Crystal; Space group; Case; Functional; Remark; Result; expt.
Ti7Ni3Pt6N3; #221; -; GGA-PBEsol; -; energy of formation -1.12 eV/atom; -
CaY3Sb4S12; #6; -; r2SCAN+rVV10; -; energy of formation -1.25 eV/atom; -
Y11W12SbO48; #1; -; r2SCAN+U; the magnetic order is undecided; net moment 0.17 μB/atom; -
SrCaBe4Al4N8; P4/m; -; DD-r2SCANH with spin-orbit coupling; -; computed band gap 4.83 eV; -
As15Te2S16Br15; #1; -; HSE06+D3; -; "computed band gap with spin-orbit coupling 1.87 eV; density 4.31 g/cm³; energy above competing phases 15 meV/atom"; -
tetragonal SrSnO3; I4/mcm; (100) surface; r2SCAN meta-GGA; -; surface energy 1.36 J/m2; -
Be6Ga8AlSi6B3N24; #1; -; HSE06 hybrid DFT; -; energy of formation -0.98 eV/atom; -
G-phase Mg6Ni16Si7; -; -; r2SCAN meta-GGA; -; computed band gap 0.00 eV; -
CsCl-type RuGa (210) surface; -; -; r2SCAN meta-GGA; -; work function 4.42 eV; -
Fe3Pd8; C2/m; -; r2SCAN meta-GGA; -; bulk modulus 184 GPa; -
Ba2Ca3O(O2)4; #5; -; r2SCAN meta-GGA; -; bulk modulus 82 GPa; -
TiTa2Sb; #129; -; r2SCAN meta-GGA; -; volume 20.4 Å³/atom; -
Cu2MgHfO4; #10; -; HSE06 hybrid DFT; -; computed band gap 3.39 eV; -
Mo2Tc2C3; C2/m; -; r2SCAN meta-GGA; -; "density 8.65 g/cm³; energy above competing phases 282 meV/atom; cohesive energy 6.51 eV/atom; states at Fermi level 0.53 per eV per atom"; -
Ta14HgTe2Se2; P-4m2; -; r2SCAN+rVV10; -; net moment 0.00 μB/atom; -
La4AsN3; #59; -; r2SCAN meta-GGA; -; computed band gap 0.22 eV; -
Cs2Pd3RhTe6; #166; -; r2SCAN+rVV10; -; energy of formation -0.62 eV/atom; -
Cu3AsS4 (210) surface; #215; -; r2SCAN+rVV10; perhaps lowered by a distortion; surface energy 0.04 J/m2; -
Fe5Pt2; #139; -; r2SCAN meta-GGA; -; "shear modulus 53 GPa; Young's modulus 146 GPa"; -
SiO2; #217; -; r2SCAN meta-GGA; -; volume 18.8 Å³/atom; SiO2 (P3221): volume = 12.56 Å³/atom (298 K, diffraction)
fluorite-type CuAl2; #225; -; r2SCAN meta-GGA; -; "shear modulus 62 GPa; Young's modulus 156 GPa"; "CuAl2 (I4/mcm): shear modulus = 41.4 GPa (4.2 K, ultrasonic pulse-echo); CuAl2 (body-centred tetragonal, I4/mcm): Young's modulus = 105 GPa"
Sr2Ca4Mn5TiO18; #147; -; r2SCAN+U; -; "shear modulus 100 GPa; Young's modulus 255 GPa"; -
double perovskite Sr2MgWO6 (110) surface; #87; -; r2SCAN+rVV10; -; surface energy 1.52 J/m2; -
CsTi24O6N21; C2/m; -; r2SCAN meta-GGA; -; "elongation of the equilibrium shape 1.11; flatness of the equilibrium shape 4.85; share of the equilibrium shape on its main form of face 73 %; mean surface energy of the equilibrium shape 0.67 J/m²; formation energy of a 5 nm particle -2.015 eV per atom; sphericity of the equilibrium shape 0.59"; -